DFT results

Calculations on Fe (Fm-3m, #225) (under +3.6% shear between [001] and [110]) with DFT-PBEsol yield a density of states within about 0.2 eV of the Fermi level of 1.594 states/eV per atom, a mean Fermi velocity of 3.828 10⁵ m/s, a spin polarisation near the Fermi level of -8.20 %, a largest spin moment on one atom of 0.494 μB, an energy relative to the unstrained cell of 11.25 meV/atom and a shear stress of 9.649 GPa. When unstrained Fe (γ, Fm-3m) is measured, the ordered moment is 0.7 μB (for Fe, neutron diffraction).
With r2SCAN+SOC, we obtain for O2Pr2Te (P-3m1, #164) a density of states within about 0.2 eV of the Fermi level of 1.204 states/eV per atom, a largest spin moment on one atom of 1.868 μB and a largest orbital moment on one atom, in size of 0.352 μB.
Calculations on Mo5Pd (P4/mmm) with v2-sregTM yield a density of states within about 0.2 eV of the Fermi level of 1.056 states/eV per atom.
With AM05, we obtain for NbPt3 (Pm-3m) (+0.75% uniaxial strain along [001]) a density of states within about 0.2 eV of the Fermi level of 1.391 states/eV per atom and a mean Fermi velocity of 2.458 10⁵ m/s.
Calculations on Hf (R-3m, #166) with r2SCAN-L yield a density of states within about 0.2 eV of the Fermi level of 0.977 states/eV per atom and a mean Fermi velocity of 3.713 10⁵ m/s.
With DFT-PBEsol, we obtain for B2CeTi2 (I4/mmm, #139) a density of states within about 0.2 eV of the Fermi level of 1.194 states/eV per atom.
Calculations on Au3CoIn3Pd2 (P-62m, #189) (at 5 gigapascals) with PBEsol+SOC yield a density of states within about 0.2 eV of the Fermi level of 0.493 states/eV per atom, a largest spin moment on one atom of 1.575 μB and a largest orbital moment on one atom, in size of 0.112 μB.
With DFT-r2SCAN, we obtain for MnFePt2Ni4 (Pmm2) (+1.6% biaxial strain in the (001) plane) a density of states within about 0.2 eV of the Fermi level of 0.483 states/eV per atom, a spin polarisation near the Fermi level of -39.72 % and a largest spin moment on one atom of 3.739 μB.
With PBEsol+D3(BJ), we obtain for F6In2Li (P321, #150) a density of states within about 0.2 eV of the Fermi level of 0.146 states/eV per atom.
Calculations on CoGeSi (P63/mmc) with DFT (LDA) yield a density of states within about 0.2 eV of the Fermi level of 0.575 states/eV per atom.
With OFR2, we obtain for AlCuPtSc (F-43m, #216) a density of states within about 0.2 eV of the Fermi level of 0.466 states/eV per atom and a mean Fermi velocity of 5.719 10⁵ m/s.
Calculations on stannite Cu2MnS4Sn (ε_[001] = +0.5%, uniaxial) with DFT-PBEsol yield a density of states within about 0.2 eV of the Fermi level of 0.154 states/eV per atom, a spin polarisation near the Fermi level of 26.81 %, a largest spin moment on one atom of 3.991 μB, an energy relative to the unstrained cell of 0.051 meV/atom and a uniaxial stress, positive in tension of 0.226 GPa. As measured, unstrained Cu2MnS4Sn (I-42m) has an ordered moment of 4.28 μB (single crystal, for Mn, 2 K, single-crystal neutron diffraction).
Calculations on In2Pb2Po2S3 (P-3m1, #164) ((0001) in-plane biaxial strain of +2.4%) with DFT (LDA) yield a density of states within about 0.2 eV of the Fermi level of 0.062 states/eV per atom.
Calculations on GeInV2 (P4/mmm, #123) with DFT-PBEsol yield a density of states within about 0.2 eV of the Fermi level of 0.748 states/eV per atom and a mean Fermi velocity of 3.705 10⁵ m/s.
Calculations on Hf2N4TiZr (C2/m, #12) with DFT-r2SCAN yield a density of states within about 0.2 eV of the Fermi level of 0.363 states/eV per atom.
Calculations on Mn8Sn (I4/mmm) (+2% uniaxial strain along [001]) with OFR2 yield a density of states within about 0.2 eV of the Fermi level of 1.131 states/eV per atom.